Simulation summary

We ran PET-OMat-S (machine-learned potential) on SmNaK₂Cl₆ (space group Fm3̄m, No. 225) and found that its ΔH_f is -2.22 eV atom⁻¹.
Experimentally, C5H6N2O4 (P-1) has a volume of 9.88 Å³/atom (293 K, diffraction). When C₅H₆N₂O₄ (space group P1̄, No. 2) is calculated with HSE06+D3, the volume per atom is 9.5 A^3/atom.
We ran MACE-MPA-0 (machine-learned potential) on Al₃Zr₂Hf₂ (space group P6/mmm, No. 191) and found that its ΔH_f is -0.39 eV atom⁻¹.
We ran PET-OMat-S+D3(BJ) (machine-learned potential) on Tl₄Cs₄Te₄SeS (space group P1̄, No. 2) (-1.5% biaxial strain in the (001) plane) and found that its volume per atom is 41.8 A^3/atom.
When Ga₂Ni₄FeMn (space group P4/mmm, No. 123) (+2% uniaxial strain along [001]) is calculated with SevenNet-0 (machine-learned potential), the volume per atom is 12.0 A^3/atom.
We ran PBEsol+DMFT on MoZrS₂Te₂ (space group P6̄m2, No. 187) and found that its maximum dynamically screened moment of a d shell in the paramagnetic state is 0.135 Bohr magnetons, its largest instantaneous d-shell moment m_inst is 1.792 Bohr magnetons and its QP mass enhancement is 1.046.
When Zn₃BeS₃Se (space group Cm, No. 8) is calculated with N12, the electron effective mass is 0.23 m_e.
When Ga₂NiMnSr (space group C2, No. 5) is calculated with HISS, the density of states N(E) averaged over approximately E_F ± 0.4 eV is 0.359 states/eV per atom, the spin polarization ratio near the Fermi energy is 7.33 % and the max. atomic spin moment m_s is 4.085 Bohr magnetons.